compound	space group	case	measured	method	atomic volume [Å³ per atom]
monoclinic InGaO₃	-	-	InGaO3 (P63/mmc): volume 11.42 Å³/atom (diffraction)	PET-OMat-S (machine-learned potential)	12.9
BiAsPI	#156	-	-	DFT-PBEsol	26.2
ordered Cd₀.₂Zn₀.₈S	#156	-	-	SevenNet-l3i5+D3(BJ) (machine-learned potential)	20.6
CuHgO₂	#156	-	-	DFT-PBEsol	13.6
ordered Zr₀.₅Hf₀.₅O₂	#26	-	-	DFT-PBE	12.0
HgMg3S3Se	P3m1	-	-	DFT-r2SCAN	24.3
Mn₃Co₂Pt₅	#10	-	-	SevenNet-l3i5 (machine-learned potential)	14.1
Ti₃SiC₄	#215	-	-	DFT-PBEsol	12.3
SbNiSe3	C2/m	at 4.5 GPa	-	r2SCAN+rVV10	20.8
modified-fluorite ruthenium oxide	-	6 GPa	RuO2 (P42/mnm) at ambient pressure: volume 10.46 Å³/atom (diffraction)	DFT-r2SCAN	9.3
InGaAsSb	#160	-	-	r2SCAN+SOC	28.7
CsCl-type YZn	-	-	volume 22.56 Å³/atom (diffraction)	PET-MAD-S 1.6 (machine-learned potential)	22.7